{"formula": "trigonal Al1 Ga1 P1 Sb1", "sg": "P3m1, no. 156", "xc": "GGA-PBE", "maximum phonon frequency at Γ (simulation cell) [cm^-1]": 363.5}
{"formula": "rh-In2O3", "case": "(0001) surface, 7.4 Å thick film", "experimental value": "In2O3 (Ia-3): ionisation energy 8.15 eV", "xc": "GGA-PBE", "IP [eV]": 6.59}
{"formula": "trigonal In1 N2 Sc1", "sg": "P3m1, no. 156", "case": "neutral indium vacancy defect (site 2 of 3), 36-atom supercell, referenced to the pure elements", "xc": "PET-OMat-S (machine-learned potential)", "E_f [eV]": 4.26}
{"formula": "cubic double perovskite Ba2YNbO6", "case": "(110) surface, 5.9 Å thick film", "xc": "GGA-PBEsol", "electron affinity (EA) [eV]": 2.69}
{"formula": "orthorhombic Bi2 Ca1", "sg": "Cmcm, no. 63", "case": "(001) surface, 4.5 Å thick film", "xc": "MACE-MPA-0 (machine-learned potential)", "surface formation energy [J/m^2]": 0.42}
{"formula": "cubic Ca4 Se1 Te3", "sg": "Pm-3m, no. 221", "case": "neutral selenium vacancy defect, supercell of 32 atoms", "xc": "GGA-PBE", "remark": "doubtful: the moment doesn't fit the electron count, so bands are partly filled on this k-mesh", "net μ_spin per cell [μ_B]": 1.193, "largest single-site spin moment (m_max) [μ_B]": 0.013}
{"formula": "Co2LiCuO8", "sg": "Immm", "xc": "GGA-PBE", "near-Fermi-level density of states (DOS, window half-width ≈ 0.4 eV) [states/eV per atom]": 0.636, "electron spin polarization in an energy window around E_F [%]": -33.86, "largest single-site spin moment (m_max) [μ_B]": 0.901}
{"formula": "trigonal H4 Mg3 O5", "sg": "P-3m1, no. 164", "case": "neutral magnesium vacancy defect (site 2 of 2), 48-atom supercell, referenced to the pure elements", "xc": "PBEsol+D3", "remark": "doubtful: it includes the strain energy of another functional's geometry", "E_f [eV]": 10.01}
{"formula": "monoclinic O7 P2 V1", "sg": "P21, no. 4", "xc": "HSE03", "largest single-site spin moment (m_max) [μ_B]": 0.814}
{"formula": "Ni3Cu", "sg": "C2/m", "xc": "GGA-PBEsol", "calculated band-gap energy [eV]": 0.00}
{"formula": "zincblende AlAs", "sg": "F-43m, no. 216", "experimental value": "volume 22.67 Å³/atom (diffraction)", "xc": "r²SCAN", "mean atomic volume [Å3/atom]": 22.9}
{"formula": "MgZn2-type HfAl2", "case": "neutral aluminum-on-hafnium antisite, supercell of 36 atoms", "xc": "DFT-LDA", "near-Fermi-level density of states (DOS, window half-width ≈ 0.4 eV) [states/eV per atom]": 0.403}
{"formula": "rhombohedral C2 Li1 Mo1", "sg": "R-3m, no. 166", "case": "(11-20) surface, 9.2 Å thick film", "xc": "DFT-LDA", "remark": "doubtful: it includes the strain energy of another functional's geometry", "surface formation energy [J/m^2]": 1.39}
{"formula": "SnSiGe2", "sg": "Pmn21", "case": "(100) surface, 4.1 Å film, hydrogen-capped", "xc": "r²SCAN", "calculated minimum direct band gap [eV]": 2.212}
{"formula": "rhombohedral Cs1 Pt2 Se3", "sg": "R-3m, no. 166", "xc": "GGA-PBEsol", "mean atomic volume [Å3/atom]": 27.8}
{"formula": "hexagonal As1 B1", "sg": "P-6m2, no. 187", "experimental value": "As1 B1 (zinc blende, F-43m): smallest direct gap 4.12 eV (300 K, spectroscopic ellipsometry)", "xc": "HSE06@PBE", "calculated minimum direct band gap [eV]": 1.082}